DFT results

crystal	symmetry	case	functional	remark	result	experiment
HfTi2W3N6	P3m1	+2% biaxial strain in the (0001) plane, other dimensions held	r2SCAN meta-GGA	-	mean nearest-neighbour (NN) spacing 2.201 Å; shortest W–X distance (X in the first shell) 2.220 Å; maximum distance from W to its first-shell neighbors 2.232 Å	-
Ge2TiZr	P-6m2	-	GGA-PBE	-	DOS(E_F) 0.868 states/eV per atom; average Fermi velocity 3.558 10⁵ m/s	-
AlN3Sc2	P-3m1	-	rSCAN	-	atomic volume 10 A^3/atom	-
AlAs6Ga6Sb	Cm	under 1 GPa	GFN1-xTB (tight binding)	-	atomic volume 24 A^3/atom	-
NbO4Y	P21/c	-1.5% isotropic strain within the (100) plane	DFT-LDA	doubtful	electron effective mass 0.62 mₑ	-
CrGe2Si2W	Amm2	+2% isotropic strain within the (001) plane	GGA-PBE	-	maximum distance from W to its first-shell neighbors 2.706 Å; lattice strain perpendicular to the (001) planes -0.820 %	-
NiW	Pmm2	-1.5% isotropic strain within the (001) plane	GGA-PBEsol	-	theoretical energy gap 0.0 eV	-
Sr2PdO3	Immm	-	PET-OMat-S+D3(BJ) (machine-learned potential)	-	atomic volume 15 A^3/atom	volume = 15.05 Å³/atom (diffraction)